Ag2PS3 (P212121): theory against experiment

### Volume
| source | value | notes |
|---|---|---|
| DFT (r2SCAN) | 20.61 Å³/atom | calculated |
| hybrid DFT (HSE06) | 22.54 Å³/atom | calculated |
| measured | 20.21 Å³/atom | diffraction |